DFT results

Crystal  Space group  Functional  Formation energy [eV/atom]  lab value
Mn4NiSn4  P4/mcc  DFT (r2SCAN)  0.0  -
Ca2CdO3 (calcium cadmium oxide)  Fddd  DFT (r2SCAN)  -2.6  -
Tl6W2TeO18  P21  r²SCAN+rVV10  -1.3  -
lutetium monosilicide  Pnma  DFT (r2SCAN)  -0.8  -
Sn5Ge3O12  R-3  DFT (r2SCAN)  -1.6  -
MnVW4Se12 (manganese vanadium tungsten selenide)  P-6  r²SCAN+rVV10  -0.6  -
Mg7GeSe2S6  Fm-3m  r²SCAN+rVV10  -1.4  -
Bi2MgTe4 (bismuth magnesium telluride)  C2/m  r²SCAN+rVV10  -0.5  -
cobalt chromite spinel  -  r²SCAN+U  -2.1  formation enthalpy -1430 kJ/mol (298 K, thermochemical tables)
Sb(SeO3)F3  R-3m  vdW-DF-cx  -1.5  -
Rb2Zn3Sn2S8 (rubidium zinc tin sulfide)  Cccm  DFT (r2SCAN)  -0.8  -
Na2LiAs  P63/mmc  hybrid DFT (HSE06)  -0.6  -
Sr2SeF2  P-3m1  hybrid DFT (HSE06)  -3.3  -
Pt4AsTe3  R-3m  DFT (r2SCAN)  -0.3  -
Ni4Ga3Sb (nickel gallium antimonide)  R3  r²SCAN+rVV10  -0.3  -
CaSiN2  P212121  DFT (r2SCAN)  -1.4  -
Ba4ErRu3O12 (barium erbium ruthenium oxide)  C2/m  DFT (r2SCAN)  -2.4  -
Cs2MgBr4  I4/mmm  r²SCAN+rVV10  -1.9  -
ordered In0.75Al0.25As  Amm2  hybrid DFT (HSE06)  -0.4  -
AgMoO3  F-43m  DFT (r2SCAN)  -1.5  -
Ba2AgAsS  P6_3/mmc  r²SCAN+rVV10  -1.5  -
TlPbCdBr5 (thallium lead cadmium bromide)  P2_1/c  r²SCAN+rVV10  -1.0  -
TlHf21Sb13N15  R3  DFT (r2SCAN)  -1.2  -
K6Mo2O9 (potassium molybdenum oxide)  Fm-3m  r²SCANh  -2.1  -
Bi2SF4  Cmcm  r²SCAN+rVV10  -2.1  -
Sc2ZrInP2S2  R-3m  DFT (r2SCAN)  -1.6  -
KRh2Sb2 (potassium rhodium antimonide)  I4/mmm  r²SCAN+rVV10  -0.5  -
Ba24PbTh7S56 (barium lead thorium sulfide)  Amm2  r²SCAN+rVV10  -2.0  -
Zr-Pt-Be compound ZrPt8Be4  I4/mmm  DFT (r2SCAN)  -0.7  -
olivine-type CaMnGeO4  -  r²SCAN+U  -2.4  -
Co4Sc3Cr2V3O16  P2  DFT (r2SCAN)  -2.5  -
Y3Hg2Ga4Ge2 (yttrium mercury gallium germanide)  P-3m1  DFT (r2SCAN)  -0.5  -